Simulation summary

Ba2HfTaO6 (space group P4/mmm), -1.2% uniaxial strain along [001] by PBE (remark: doubtful: the k-mesh, or the interpolation on it, may be too coarse) → density of states within about 0.2 eV of the Fermi energy 0.197 states/eV per atom
WMoS4, sheet, +2% biaxial strain in its plane by PBE → E<sub>strained</sub> − E<sub>unstrained</sub> 11.47 meV/atom, average in-plane stress (tensile positive) 3.139 N/m
orthorhombic WVO<sub>4</sub> (space group Cmmm) by r2SCAN+rVV10 → density of states within about 0.2 eV of the Fermi energy 0.538 states/eV per atom
orthorhombic ordered Zr<sub>0.75</sub>Ti<sub>0.25</sub>Se<sub>2</sub> (space group Amm2) by r²SCAN (remark: doubtful) → m<sub>e</sub>* 1.10 mₑ
monoclinic SnMoTe<sub>4</sub> (space group P2/m) by LDA → density of states within about 0.2 eV of the Fermi energy 0.652 states/eV per atom, Hill shear modulus 23.07 GPa, VRH-averaged elastic modulus E 58.89 GPa
rhombohedral YCu<sub>3</sub>S<sub>3</sub> (space group R-3) by HSE06 → calculated VBM–CBM gap 2.18 eV [lab value: YCu3S3 (trigonal, P-3): band gap 1.78 eV (conductivity)]
pre-perovskite PbTiO3 (space group I4/m), +2% biaxial strain in the (001) plane by PBEsol → hole effective mass m<sub>h</sub>* harmonically averaged over directions 1.117 mₑ, E<sub>strained</sub> − E<sub>unstrained</sub> 2.465 meV/atom, mean biaxial stress (tension positive) 1.607 GPa
rhombohedral CdNiO<sub>2</sub> (space group R-3m), biaxial ε<sub>∥</sub> = +2.4%, (0001) plane by r²SCAN → largest atomic spin magnetic moment 1.642 μ_B
monoclinic Ag<sub>2</sub>Ti<sub>7</sub>Mn<sub>2</sub>O<sub>19</sub> (space group C2/m) by PBE+U → net magnetization 0.20 μ_B/atom
CdZnTe2 (space group I4/mcm) by PBEsol → formation energy 0.07 eV per atom
tetragonal RhPtCu<sub>2</sub> (space group P4/mmm) by PBEsol → net magnetization 0.22 μ_B/atom
YIn2BN4 (space group I4/mmm) by PBEsol → atomic volume 12.0 Å3/atom
trigonal ordered Ga<sub>0.5</sub>Al<sub>0.5</sub>Sb (space group P3m1) by PBE → C44 21.16 GPa
CoNiSn (space group P3m1) by PET-OMat-S (machine-learned potential) → C44 15.07 GPa, ν (Hill average) 0.404, v<sub>L</sub> (polycrystal) 4.453 km s⁻¹, S-wave velocity of the polycrystalline material 1.787 km s⁻¹, elastic-constant Debye temperature T<sub>D</sub> 251.0 K
trigonal PbTiCSe (space group P3m1) by LDA → density of states within about 0.2 eV of the Fermi energy 0.411 states/eV per atom, average v<sub>F</sub> 6.045 10⁵ m/s
orthorhombic Si<sub>2</sub>CGe (space group Pmn2<sub>1</sub>) by revPBE+D3(BJ)+SOC → density of states within about 0.2 eV of the Fermi energy 0.134 states/eV per atom
monoclinic ordered In<sub>0.75</sub>Ga<sub>0.25</sub>P (space group Cm), biaxial ε<sub>∥</sub> = +1%, (100) plane by PBE → calculated minimum vertical band gap 0.428 eV [lab value: In0.75Ga0.25P (P63mc): band gap 1.6 eV (nanostructure, 10 K, photoluminescence assigned to band-to-band emission)]
rhombohedral HfNbCN (space group R3m), under 5 GPa by WC → density of states within about 0.2 eV of the Fermi energy 0.328 states/eV per atom, average v<sub>F</sub> 6.720 10⁵ m/s
tetragonal Ba<sub>3</sub>HfTi<sub>2</sub>O<sub>9</sub> (space group P4/mmm) by r²SCAN (remark: doubtful) → hole effective mass m<sub>h</sub>* harmonically averaged over directions 1.186 mₑ
orthorhombic Ti<sub>3</sub>Al<sub>5</sub> (space group Pmmm), -2% axial strain in the [100] direction by EAM (force field) → atomic volume 16.6 Å3/atom
Hg3Zn5Se8 (space group P3m1) by Stillinger-Weber (force field) → C44 19.02 GPa
rhombohedral Cu<sub>4</sub>SnBi<sub>10</sub> (space group R3m) by LAK (remark: doubtful: the cell's symmetry or starting geometry may have kept it from a lower structure) → density of states within about 0.4 eV of the Fermi energy 0.249 states/eV per atom
orthorhombic Zn<sub>3</sub>SeTe<sub>2</sub> (space group Cmc2<sub>1</sub>) by GLLB-SC → hole effective mass m<sub>h</sub>* harmonically averaged over directions 0.256 mₑ
rhombohedral SrSc<sub>2</sub>ZrO<sub>6</sub> (space group R32) by PBEsol → ρ<sub>calc</sub> 4.857 g/cc, average nearest-neighbor distance 2.039 angstrom, cell length a 5.614 angstrom, lattice parameter c 13.70 angstrom, average distance from the Zr site to its 3 nearest neighbors 1.995 angstrom